We ran DFT-PBEsol on CuSc4C2S in P-6m2, hexagonal and found that its volume is 15.2 Å³/atom.
When LaAgZnGa2 in F222, orthorhombic is calculated with r2SCAN+SOC, the volume is 20.3 Å³/atom.
We ran DFT-r2SCAN on BaSrSe2O6 in R-3 (+1% uniaxial strain along [1-100]) and found that its volume is 18.0 Å³/atom.
We ran TM on RhCu2In in P4/mmm (+2.4% uniaxial strain along [001]) and found that its volume is 14.1 Å³/atom.
When Cs2NaAsF6 in Fm-3m, cubic is calculated with DFT-PBEsol, the volume is 17.3 Å³/atom.
When K2PbCl6 in P-3m1, trigonal is calculated with r2SCAN+rVV10, the volume is 27.6 Å³/atom.
When SbSO3F in P21/m is calculated with DFT (LDA), the volume is 15.4 Å³/atom.
When PtCd5 in Cmmm is calculated with SevenNet-l3i5 (machine-learned potential), the volume is 20.1 Å³/atom.
When HfPd2Al in P63/mmc, hexagonal is calculated with LAK, the volume is 17.4 Å³/atom.
We ran EAM (force field) on Co7Cu in Fm-3m, cubic and found that its volume is 11.2 Å³/atom.
We ran DFT-HSE06 on YAg in P63/mmc, hexagonal and found that its volume is 27.3 Å³/atom. When YAg (Pm-3m) is measured, the volume is 23.52 Å³/atom (diffraction).
When Y4Ru3Pd in P4/mmm, tetragonal is calculated with DFT-PBEsol, the volume is 19.3 Å³/atom.